Cd2HfO4 in #91 was studied in hybrid DFT (HSE06), where its computed least direct gap equals 3.26 eV and its computed band gap with spin-orbit coupling equals 3.25 eV. SiI2 in #62 was studied in r2SCAN+rVV10, where its density equals 4.19 g/cm³, its energy above competing phases equals 31 meV/atom and its cohesive energy equals 2.89 eV/atom. Lu2PaNpO8 in #119 was studied in hybrid DFT (HSE06), where its formation energy equals -3.63 eV per atom. Within DFT (r2SCAN), Ba4Bi2InGaO12 in #148 is found to have a computed band gap of 0.33 eV. The (001) surface plane of Mg2SnO4 in #91 was studied in r2SCAN+rVV10, where its surface energy equals 1.57 J/m². CsTi21AlSn6Bi4 in #38 was studied in r2SCAN+rVV10, where its bulk modulus equals 52 GPa. Within DFT (r2SCAN), BiVO4 in #153 is found to have a density of 5.20 g/cm³ and a cohesive energy of 5.08 eV/atom. As measured, BiVO4 (pucherite, Pbcn) has a density of 6.57 g/cm³. Within DFT (r2SCAN), Ta3Ni7Sb2 in #115 is found to have a shear modulus of 39 GPa and a Young's modulus of 101 GPa. Within DFT (r2SCAN), baddeleyite (ZrO2) is found to have a volume of 11.8 Å³ per atom. Measurements on it find a volume of 11.74 Å³/atom (diffraction). Within r2SCAN+rVV10, Zr4PbC3Bi in #156 is found to have a density of 8.26 g/cm³, an energy above competing phases of 41 meV/atom, a cohesive energy of 6.65 eV/atom and a states at Fermi level of 0.25 per eV per atom. Within hybrid DFT (HSE06), TaW2MoTcO15 in #2 is found to have a computed least direct gap of 2.69 eV. Within evGW0 from r2SCAN, Sn6SiO8 in #186 is found to have a least direct gap by evGW0 of 3.37 eV. Within r2SCANh, FrRb11(OCN)11(SCN) in #1 is found to have a formation energy of -1.02 eV per atom. CuCo2PdTe6 in #162 was studied in DFT (r2SCAN), where its volume equals 22.0 Å³ per atom. Within r2SCAN+rVV10, CuMg2GaTe4 in #121 is found to have a volume of 30.1 Å³ per atom. BaPtO2 in #62 was studied in DFT (r2SCAN), where its density equals 7.81 g/cm³ and its cohesive energy equals 5.16 eV/atom. CdZnSn2O6 in #148 was studied in DFT (r2SCAN), where its volume equals 12.2 Å³ per atom. CoIr7Au in #164 was studied in DFT (r2SCAN), where its volume equals 14.3 Å³ per atom. Within DFT (r2SCAN), NdScO3 in #62 (remark: without LO-TO splitting) is found to have a highest zone-center phonon of 670 cm⁻¹. Experimentally, it has a highest zone-centre phonon of 667 cm⁻¹ (295 K, polarized Raman). Within HSE06, as a correction to r2SCAN+rVV10, the (100) surface plane of ZnSnF6 in #225 (remark: the crystal distorts in a learned potential) is found to have an ionisation energy by HSE06 of 11.66 eV and an electron affinity by HSE06 at the most stable face of 5.62 eV. Within optB86b-vdW, 1T-NbTe2 in #164 is found to have a computed band gap of 0.00 eV. When NbTe2 (phase not stated) is measured, the band gap is 0 eV (metallic, no gap). CsNb3O8 in #63 was studied in DFT (r2SCAN), where its formation energy equals -2.85 eV per atom. Within r2SCAN+rVV10, Sn6Nb5S16 in #8 is found to have a density of 4.96 g/cm³, an energy above competing phases of 20 meV/atom, a cohesive energy of 4.76 eV/atom and a states at Fermi level of 0.57 per eV per atom. Au in #194 (compare: elements) was studied in DFT (LDA), where its volume in LDA equals 18.36 Å³ per atom and its formation energy in LDA equals 0.101 eV per atom. As measured, Au (Fm-3m) has a volume of 16.88 Å³/atom (293 K, diffraction). Within DFT (r2SCAN), CsNb4O10 in #2 (remark: the magnetic order is undecided) is found to have a magnetic moment of 0.06 μB per atom. Within DFT (r2SCAN), Y2FeOs3Si4 in #115 is found to have a bulk modulus of 162 GPa. Within DFT (r2SCAN), La2Th2TiN5 in #71 is found to have a shear modulus of 86 GPa and a Young's modulus of 217 GPa. B3AsO6 in #19 was studied in r2SCAN+rVV10, where its shear modulus equals 16 GPa and its Young's modulus equals 37 GPa. Mg2VS3 in #164 was studied in r2SCAN+rVV10, where its density equals 3.19 g/cm³, its energy above competing phases equals 48 meV/atom and its cohesive energy equals 4.50 eV/atom. The (001) surface of BaIrAs2 in Cmcm was studied in DFT (PBEsol), where its surface energy equals 0.76 J/m². K3Er2IrS6 in #12 was studied in DFT (r2SCAN), where its bulk modulus equals 53 GPa. Within DFT (r2SCAN), Nb2MnFeSi2 in #26 is found to have a largest atomic moment of 2.75 μB, a magnetisation of 0.00 T, a size of the spin polarisation at Fermi level of 0.00 % and a lead of parallel spins over the best other order of -23 meV per magnetic atom.